{"compound": "Co₃O₁₀Sr₄", "space_group": "P2₁/c", "method": "r²SCAN", "elongation ratio of the Wulff shape": 1.12, "flatness of the equilibrium crystal shape": 1.17, "Wulff area fraction of the main facet family [%]": 30, "mean specific surface energy of the Wulff polyhedron [J/m^2]": 0.879, "E_form (5 nm NP) [eV/atom]": -2.063, "degree of sphericity of the equilibrium crystal habit": 0.90}
{"compound": "Nb₃S₂", "space_group": "I4/mmm", "method": "r2SCAN+rVV10", "atomic volume [Å3/atom]": 17.2}
{"compound": "AgHoS₂", "space_group": "P3m1", "method": "r2SCAN+rVV10", "atomic volume [Å3/atom]": 22.7, "lab value": "AgHoS2 (P21): volume = 21.78 Å³/atom (diffraction)"}
{"compound": "LaO₁₂Y₇", "space_group": "C2/c", "method": "HSE", "net spin moment [μB/atom]": 0.00}
{"compound": "Mo₂Nb₂W₃", "space_group": "R3̄m", "method": "r²SCAN", "remark": "56% if the elements aren't told apart", "Wulff area fraction of the main facet family [%]": 28}
{"compound": "KNaNbO₅Pr(001) surface", "space_group": "P4/nmm", "system": "another cut", "method": "r²SCAN", "remark": "may be polar", "E_surf [J/m^2]": 1.40}
{"compound": "α-Ta2C", "space_group": "P-3m1", "system": "(0001) surface", "method": "RPBE", "remark": "on (0001), next to Ta", "DFT-RPBE H₂ dissociation barrier relative to the adsorbed molecule [eV]": 0.10, "RPBE transition-state energy for H₂ dissociation [eV]": -0.30, "DFT-RPBE energy of side-by-side H₂ dissociation products [eV]": -2.03}
{"compound": "ordered BeSnAs₀.₅P₁.₅", "space_group": "C2", "system": "B_P defect", "method": "the study of a defect (r2SCAN, against HSE06's band edges)", "mid-gap defect formation energy in the most favourable chemical-potential limit [eV]": 3.11, "formation energy of the defect on its preferred site (Fermi level at midgap, most favourable chemical potentials) [eV]": 3.11}